Computed values

## AsGa5N2P2 (R3m)
HSE06 results
formation enthalpy: -0.22 eV per atom

## LiS2Y (P4/mmm)
SCAN0 results
calculated minimum direct band gap: 2.294 eV

## MgZn5 (P-6m2)
r2SCAN results
room-temperature resistivity: 8.5 μΩ-cm
measured: MgZn5 (phase not stated): resistivity = 23.697 μΩ cm (polycrystal, 313 K, electrical conductivity, deformed sample)

## β-GaSe, started as P63/mmc
SCAN+rVV10 results
atomic volume: 24.5 Å³/atom
measured: volume = 24.13 Å³/atom (diffraction)